DFT results

[r2SCAN+rVV10] ε-FeSi (P213), +2% biaxial strain in the (111) plane: cell volume per atom = 11.0 A^3/atom
[PET-OMat-S (machine-learned potential)] BiTiO₃ (No. 221): cell volume per atom = 12.5 A^3/atom
[DFT-PBE] TiSn₂GeO₈ (No. 35): cell volume per atom = 11.4 A^3/atom
[DFT-PBE] BaCaTi2O6 (P4mm): cell volume per atom = 12.9 A^3/atom
[DFT-PBEsol] GaNbC2 (P63mc): cell volume per atom = 13.1 A^3/atom
[PET-OMat-S (machine-learned potential)] Ti2Ag (I4/mmm), +1% biaxial strain in the (001) plane: cell volume per atom = 17.4 A^3/atom
[PBE+D3(BJ)] Cu₂CdGeO₄ (No. 164): cell volume per atom = 11.6 A^3/atom
[EAM (force field)] Fe₂Ni₃ (No. 166): cell volume per atom = 10.9 A^3/atom
[DFT-r2SCAN] wurtzite InN (P63mc): cell volume per atom = 15.6 A^3/atom [observed: volume 15.39 Å³/atom (diffraction)]
[SevenNet-0+D3(BJ) (machine-learned potential)] gadolinium aluminate (GdAlO₃) (No. 156): cell volume per atom = 11.9 A^3/atom [observed: GdAlO3 (Pnma): volume 10.38 Å³/atom (295 K, diffraction)]
[DFT-PBE] VTa₃P₄ (No. 25): cell volume per atom = 15.4 A^3/atom
[SevenNet-0 (machine-learned potential)] SnHfO₂S (No. 123): cell volume per atom = 17.1 A^3/atom
[DFT-r2SCAN] NaGa4 (I4/mmm), -3.6% biaxial strain in the (001) plane: cell volume per atom = 18.4 A^3/atom [observed: unstrained NaGa4 (I4/mmm): volume 19.96 Å³/atom (diffraction)]
[DFT-PBEsol] WRu (No. 166): cell volume per atom = 14.6 A^3/atom
[rev-vdW-DF2] W₂Mo₂Se₅Te₃ (No. 156), -1% uniaxial strain along [11-20]: cell volume per atom = 22.1 A^3/atom
[PET-MAD-S 1.6 (machine-learned potential)] HfZr₂Ti₂N₅ (No. 166): cell volume per atom = 11.0 A^3/atom
[DFT-r2SCAN] germanium (Ge): cell volume per atom = 22.9 A^3/atom [observed: volume 22.64 Å³/atom (298 K, diffraction)]
[DFT-PBEsol] cubic strontium titanate (No. 221), -2.4% uniaxial strain along [110]: cell volume per atom = 11.7 A^3/atom [observed: unstrained SrTiO3 (Pm-3m): volume 11.91 Å³/atom (diffraction)]
[EAM (force field)] MgCu2-type ZrFe₂, -1.5% uniaxial strain along [110]: cell volume per atom = 13.6 A^3/atom [observed: unstrained ZrFe2 (Fd-3m): volume 14.83 Å³/atom (diffraction)]
[DFT-PBE] Mg₂TiSiO₆ (No. 146): cell volume per atom = 9.7 A^3/atom
[DFT-PBEsol] Li₄MgGeO₄ (No. 12): cell volume per atom = 9.3 A^3/atom
[PBE+D3(BJ)] LiOH (P4/nmm): cell volume per atom = 8.4 A^3/atom [observed: volume 9.08 Å³/atom (diffraction)]
[DFT-PBE] SnSi4C2Ge3 (Cm), -1% uniaxial strain along [001]: cell volume per atom = 17.3 A^3/atom
[GFN1-xTB (tight binding)] 3R-WS2 (R3m), -1% uniaxial strain along [0001]: cell volume per atom = 16.8 A^3/atom [observed: unstrained WS2 (R3m): volume 17.74 Å³/atom (diffraction)]
[DFT-PBEsol] MgCu₂ Laves phase, -1.5% biaxial strain in the (111) plane: cell volume per atom = 13.7 A^3/atom [observed: unstrained MgCu2 (Fd-3m): volume 14.42 Å³/atom (diffraction)]
[PET-MAD-S 1.6 (machine-learned potential)] La₂YTaO₇ (No. 65): cell volume per atom = 14.7 A^3/atom
[DFT-PBEsol] La2NiSiO6 (P4/mmm), at 9 GPa (remark: not the ground state): cell volume per atom = 10.3 A^3/atom
[vdW-DF-cx] CuBaH3 (Pm-3m): cell volume per atom = 11.8 A^3/atom
[DFT-PBEsol] GeTi₂O₆ (No. 5): cell volume per atom = 17.1 A^3/atom
[PET-OMAD-S (machine-learned potential)] PtInAl (No. 216): cell volume per atom = 19.5 A^3/atom
[DFT-PBE] V₃Mn₃GeSi₂ (No. 46): cell volume per atom = 12.7 A^3/atom
[DFT-r2SCAN] WSiC₂ (No. 6), +1% uniaxial strain along [010]: cell volume per atom = 11.7 A^3/atom